DFT results

Calculations on Li2SiS3 (space group Cmc21) with r2SCAN yield a ΔE_f of -1.21 eV per atom.

Calculations on KBi(IO3)4 (space group Pnc2) with r²SCAN+rVV10 yield a total magnetic moment per atom of 0.00 μ_B/atom.

With r²SCAN, for one domain at 0 K, we obtain for Sr2Ge2TeO9 (space group I222) an absolute c-axis piezoelectric strain coefficient d_33 of 0.0 pC/N.

With r2SCAN, we obtain for LaZnGa3 (space group I-4m2) a ΔE_f of -0.59 eV per atom.

Calculations on Nd5Sb3 (space group P63/mcm) with r²SCAN+rVV10 yield a current spin polarization (I_maj − I_min)/(I_maj + I_min) of 0.0 %, a Fermi velocity (RMS average) of 3.25 10⁵ m/s, a minimum plasma energy ħω_p over all directions of 2.13 eV, a ρλ product of 22.3 10⁻¹⁶ Ω m², a resistivity times electron mean free path along the axis where the product is smallest of 12.9 10⁻¹⁶ Ω m² and a ρλ along the worst axis of 35.2 10⁻¹⁶ Ω m².

With r2SCAN, we obtain for silver chloride (space group Pm-3m) a mean atomic volume of 19.6 Å³/atom. Measurements on AgCl (Fm-3m) find a volume of 21.33 Å³/atom (diffraction).

Calculations on bismuth sulfoiodide (space group Pnma) with r²SCAN+rVV10 yield a mean atomic volume of 34.0 Å³/atom. Measurements on it find a volume of 29.62 Å³/atom (diffraction).

With r2SCAN, we obtain for CaAg2Tl (space group Pmma) a ΔE_f of -0.25 eV per atom.

With r²SCAN+rVV10, we obtain for Tl3InMo2O8 (space group P1) a mean atomic volume of 18.6 Å³/atom.

With phonons at Γ and the response to a field (r²SCAN), we obtain for Ba3MgGeN4 (space group Pnna) a static dielectric constant used in AMSET of 22.4 and a ħω_po of 37 meV.

With the Bethe-Salpeter equation (on r²SCAN's bands), we obtain for HfOS (space group P213) a total oscillator strength of the lowest bright exciton of 2.15 per nm³, a ΔE_ST of 85.7 meV, a Bethe-Salpeter binding energy E_b of the first singlet exciton of 0.345 eV and an energy offset ΔE of the lowest optically bright exciton from the lowest singlet state of 0.000 meV.

With r²SCAN, of the electrons alone, we obtain for Tl2HgSiTe4 (space group I-42m) an optical anisotropy Δn of 0.183 and an index of refraction of 3.481.

Calculations on K3Pd2AuH7 (space group P2/m) with r²SCAN+rVV10 yield a difference between the maximum and minimum plasma frequencies of 4.82 eV.

Calculations on vanadium monohydride (space group I-4m2) with r2SCAN yield a highest Γ-point phonon frequency without LO–TO splitting of 1430 cm^-1, a lowest optical phonon frequency of 1038 cm^-1 and an in-phase vibration frequency of H and its periodic replicas of 1300 cm^-1.

Calculations on TiOI2 (space group Imm2) with optB86b-vdW yield a mean atomic volume of 26.0 Å³/atom.

With r2SCAN, we obtain for KRh2B2 (space group I4/mmm) a minimum over directions of the r2SCAN phonon-limited resistivity ρ at 300 K of 14.44 μΩ·cm, a resistivity anisotropy ρ_max/ρ_min (r2SCAN) of 12.79, a ρ_ph(77 K) from Ziman's resistivity formula of 2.33 μΩ·cm, a r2SCAN relative temperature coefficient of the electron-phonon resistivity, d(ln ρ)/dT, at 300 K of 0.42 % per K, an electron transport lifetime τ_tr at 300 K (Drude model, r2SCAN) of 15.2 fs and a plasma energy ħω_p (r2SCAN) of 3.93 eV.

Calculations on beryllium diboride (space group Fmm2) with PET-MAD, harmonic (on a structure that the potential relaxed and DFT didn't) yield a MLIP-predicted lowest ω_opt(Γ) (< 0 if imaginary) of 476 cm^-1, a highest zone-centre mode wavenumber from an ML force field neglecting LO/TO splitting of 954 cm^-1, a lowest cell-doubling zone-boundary phonon frequency (MLIP, imaginary modes shown as negative) of -136 cm^-1 and a MLIP minimum phonon frequency ω_min (negative if imaginary, otherwise 0) of -136 cm^-1.

With r2SCAN, we obtain for SnNbHTe (space group R3m) a ρ of 6.92 g cm⁻³, a cohesion energy of 3.76 eV per atom and a density of states at the Fermi energy of 0.306 per eV per atom.

With r2SCAN, we obtain for KCuTiS3 (space group C2/m) a ρ of 3.16 g cm⁻³ and a cohesion energy of 4.25 eV per atom.

Calculations on SrZnSb2 (space group Pnma) with r²SCAN+rVV10 yield a localized surface plasmon resonance quality factor −ε_1/ε_2 at 633 nm of 0.00, an optical reflectance for 633 nm light of 40 %, a visible light transmission (VLT) at 10 nm film thickness of 41 % and a difference in reflectivity between polarization directions at a wavelength of 633 nm of 6 points.

Calculations on CaC2-type lutetium dicarbide with r²SCANh yield a ρ of 8.64 g cm⁻³. In experiments on it, the density is 8.728 g/cm³ (X-ray).

Calculations on Al4P2S3 (space group Cmc21) with a calculation of effective masses (r²SCAN on HSE06's structure, without spin-orbit coupling) yield a r²SCAN mean hole effective mass m_h* of 0.92 m_0, an electron effective mass for density of states calculations of 1.50 m_0, an electron effective mass in the lightest direction of 0.37 m_0, a maximum directional electron effective mass of 32.23 m_0, an interband spacing to the next-higher band at the electron band edge of 0.02 eV and a density of states effective mass of holes m_dh of 1.16 m_0.

With r2SCAN, we obtain for AgZn5 (space group Cmmm) a calculated bandgap energy of 0.00 eV.

Calculations on Na2SnSe3 (space group Aea2) with r2SCAN yield an E_B of the lowest-lying exciton with ionic screening included of 0.0645 eV, a phonon-screened radius of the lowest exciton of 13.2 Å, a relative reduction in the lowest exciton's binding energy due to phonon screening of 47 %, a phonon energy ħω below which 90% of the lattice screening arises of 33 meV and an E_b(direct exciton)/ħω(highest polar phonons) of 1.93.